First-principles data

diffusion Monte Carlo on cohesion (with LDA's fixed nodes, against r²SCAN+rVV10) predicts that Be6As3P [P42/nmc] has a correction by diffusion Monte Carlo to the cohesive energy of -0.41 eV per atom.
r²SCAN+U predicts that NaMnSbO3 [P-1] has a volume of 16.6 Å³ per atom.
r²SCAN gives KAuBi [P63/mmc] a density of 7.22 g/cm³, an energy above competing phases of 63 meV/atom, a cohesive energy of 2.52 eV/atom and a states at Fermi level of 0.44 per eV per atom.
r²SCAN+U gives hexagonal TlMnWCl6 [P-6, #174] a formation energy of -1.23 eV per atom.
r²SCAN+rVV10 predicts that monoclinic CaNi(CN)2 [P21/m, #11] has a net magnetic moment of 0.00 μB per atom.
PBEsol, harmonic gives orthorhombic LaAuO2 [Cmcm, #63] a lowest optical phonon at Γ (negative if imaginary) by PBEsol of 27 cm⁻¹, a highest phonon at Γ without the LO shift by PBEsol of 536 cm⁻¹, a lowest phonon among the waves that double the cell (negative if imaginary) by PBEsol of -12 cm⁻¹, a most imaginary phonon (negative, or 0 if there is none) by PBEsol of -12 cm⁻¹ and a top of the phonon spectrum by PBEsol of 624 cm⁻¹.
r²SCAN gives tetragonal Li3GaB2O6 [I-42d, #122] a volume of 8.3 Å³ per atom. Experiment gives Li3GaB2O6 (P-1) a volume of 9.46 Å³/atom (diffraction).
r²SCAN predicts that tetragonal KIn4 [I4/mmm, #139] has a formation energy of -0.25 eV per atom.
r²SCAN+rVV10 predicts that SrV2O6 [Cmce] (no spin) has a formation energy of -2.81 eV per atom.
HSE06 gives monoclinic CoInCm2O6 [P21/c, #14] a calculated band gap of 3.61 eV.
r²SCAN predicts that Fe6Si2P [P-62m] has a largest atomic moment of 2.46 μB, a magnetisation of 1.38 T, a size of the spin polarisation at Fermi level of 63 % and a lead of parallel spins over the best other order of 63 meV per magnetic atom.
PBE predicts that alpha-Mg3Bi2 [P-3m1] has a formation energy of -0.23 eV per atom. When it is measured, the formation enthalpy is -36.5 kcal/mol.
PBE predicts that triclinic LiTa2W2B5 [P-1, #2] has a net magnetic moment of 0.00 μB per atom.
HSE06 gives orthorhombic SrHo2O4 [Pnma, #62] (remark: 4f levels left out) a calculated least direct gap of 5.30 eV.
r²SCAN+rVV10 gives tetragonal CsCaBr2Cl [P4/mmm, #123] a calculated band gap of 5.33 eV.
r²SCAN predicts that tetragonal LaVRu4Ge3 [I4mm, #107] has a density of 9.19 g/cm³, a cohesive energy of 5.63 eV/atom and a states at Fermi level of 0.518 per eV per atom.
r²SCAN gives Cs2CuO2 [I4/mmm] a density of 4.57 g/cm³, an energy above competing phases of 39 meV/atom and a cohesive energy of 3.31 eV/atom.
DD-r²SCANH predicts that rhombohedral Si4P3H7 [R3, #146] has an excess of the least direct gap over the band gap by DD-r2SCANH of 0.05 eV.
r²SCAN gives trigonal K3Ag8F6 [P-3, #147] (treated as non-magnetic) a volume of 17.0 Å³ per atom.
PBE gives monoclinic Cs6RbPdTe2 [C2, #5] a volume of 61.2 Å³ per atom.
r²SCAN+rVV10 predicts that tetragonal Rb3PdF5 [P4/mbm, #127] has a shear modulus of 11 GPa and a Young's modulus of 30 GPa.
PBE gives ZrNbMoB7 [R-3m] a density of 6.36 g/cm³, an energy above competing phases of 29 meV/atom, a cohesive energy of 6.95 eV/atom and a states at Fermi level of 0.24 per eV per atom.
r²SCAN+D4 gives trigonal Te [P3121] a density of 6.08 g/cm³ and an energy above competing phases of 0 meV/atom. In experiments on it, the density is 6.25 g/cm³ (metallic, 293 K).
PBEsol predicts that monoclinic Cu2V2O7 [C2/m, #12] has a density of 3.51 g/cm³. As measured, Cu2V2O7 (β (ziesite), C2/c) has a density of 3.86 g/cm³ (measured specific gravity, synthetic).